Computed values

SrMnF$_{5}$ (space group #71) | r²SCAN+U | volume: 16 Å³ per atom
Sr3Mn2O6 (space group R-3m) | r²SCAN+U | volume: 15 Å³ per atom
CeOs$_{4}$B$_{4}$ (space group #86) | PBE | volume: 13 Å³ per atom
InF$_{3}$ (space group #167) | HSE06 | volume: 16 Å³ per atom; vs measured: volume = 15.19 Å³/atom (diffraction)
Dy3CoGaSe7 (space group P63) | r²SCAN | volume: 23 Å³ per atom
NaNb$_{3}$O$_{6}$ (space group #71) | r²SCAN | volume: 12 Å³ per atom
Rb$_{2}$TcBr$_{6}$ (space group #225) | r²SCAN+rVV10 | volume: 31 Å³ per atom
L21 AgAuZn$_{2}$ | PBE | volume: 16 Å³ per atom; vs measured: volume = 15.60 Å³/atom (diffraction)
RbIF$_{6}$ (space group #225) | PBE | volume: 29 Å³ per atom
MnV$_{2}$O$_{6}$ (space group #139) | r²SCAN+U | volume: 29 Å³ per atom; vs measured: MnV2O6 (C2/m): volume = 11.39 Å³/atom (diffraction)
VClF$_{2}$ (space group #136) | r²SCAN+U | volume: 15 Å³ per atom
GdNi$_{3}$ (space group #166) | r²SCAN | volume: 14 Å³ per atom; vs measured: volume = 14.70 Å³/atom (diffraction)
ThSbN (space group #63) | r²SCAN | volume: 23 Å³ per atom
Sr$_{2}$NiWO$_{6}$ (space group #3) | r²SCAN+U | volume: 15 Å³ per atom; vs measured: Sr2NiWO6 (I4/m): volume = 12.22 Å³/atom (diffraction)
Ti$_{6}$PbBi (space group #200) | PBEsol | volume: 18 Å³ per atom
GeF2 (space group Pbcn) | r²SCAN+rVV10 | volume: 15 Å³ per atom; vs measured: GeF2 (P212121): volume = 16.73 Å³/atom (diffraction)
Ba$_{5}$La$_{3}$As$_{6}$ (space group #1) | r²SCAN | volume: 33 Å³ per atom
CoF$_{3}$ (space group #15) | r²SCAN+U | volume: 12 Å³ per atom; vs measured: CoF3 (R-3c): volume = 12.09 Å³/atom (diffraction)
TaBS4 (space group I222) | r²SCAN+rVV10 | volume: 23 Å³ per atom
Na$_{2}$SnS$_{3}$ (space group #12) | HSEsol | volume: 21 Å³ per atom
CsNaTe (space group P4/nmm) | r²SCAN+rVV10 | volume: 40 Å³ per atom
V$_{6}$WRe (space group #200) | r²SCAN | volume: 14 Å³ per atom
TlAu(NO$_{2}$)$_{2}$ (space group #2) | r²SCAN | volume: 16 Å³ per atom
LiBe$_{2}$(BO$_{3}$)F$_{2}$ (space group #5) | r²SCAN | volume: 11 Å³ per atom